{"compound": "NiAs-type ScTe", "method": "DFT-PBEsol", "electronic density of states near the Fermi level (within about 0.2 eV) [states/eV per atom]": 0.775, "Fermi-surface average of vF [10⁵ m/s]": 3.235, "Voigt–Reuss–Hill shear modulus [GPa]": 36.99, "Young's modulus (Voigt–Reuss–Hill average) [GPa]": 94.43, "c11 [GPa]": 98.57, "c12 [GPa]": 39.39}
{"compound": "Hf2Au", "space_group": "I4/mmm", "method": "PET-OMat-S (machine-learned potential)", "V/N [Å³ per atom]": 21, "expt.": "volume = 20.19 Å³/atom (diffraction)"}
{"compound": "cubic CdTe", "method": "PBE+D3(BJ)", "me* [m₀]": 0.06, "expt.": "electron mass = 0.11 m_e (298 K)"}
{"compound": "defect chalcopyrite HgGa2S4", "space_group": "I-4", "method": "DFT-PBEsol", "directionally averaged hole effective mass (harmonic mean) [m₀]": 0.379, "Voigt–Reuss–Hill shear modulus [GPa]": 22.89, "Young's modulus (Voigt–Reuss–Hill average) [GPa]": 57.94, "c11 [GPa]": 59.30, "c12 [GPa]": 27.57}
{"compound": "wurtzite SiC", "method": "PET-OMat-S+D3(BJ) (machine-learned potential)", "energy relative to zinc blende [meV per atom]": 11.07}
{"compound": "Ca2PBr", "space_group": "R-3m", "method": "DFT (LDA)", "calculated electronic band gap [eV]": 1.5}
{"compound": "HfNbC2", "space_group": "I41/amd", "method": "DFT-PBEsol", "remark": "without LO-TO splitting", "highest phonon wavenumber at q = 0 (without LO–TO splitting) [cm⁻¹]": 622}
{"compound": "face-centered cubic Pd", "system": "at p = 2 GPa", "method": "DFT-PBEsol", "c44 [GPa]": 79.68, "Poisson's ratio (Hill)": 0.381, "longitudinal acoustic velocity (polycrystalline average) [km s⁻¹]": 4.848, "transverse elastic wave velocity in the polycrystal [km s⁻¹]": 2.126, "θD from the mean sound velocity [K]": 293.8, "expt.": "Pd (Fm-3m) at ambient pressure: C44 = 71.37 GPa (single crystal, 293 K, ultrasonic), Poisson's ratio = 0.39 (polycrystal, 295 K), transverse speed of sound = 1.958 km/s (298 K, quasi-isotropic); Pd (fcc, Fm-3m) at ambient pressure: longitudinal speed of sound = 4540 m/s (293 K), Debye temperature = 270 K"}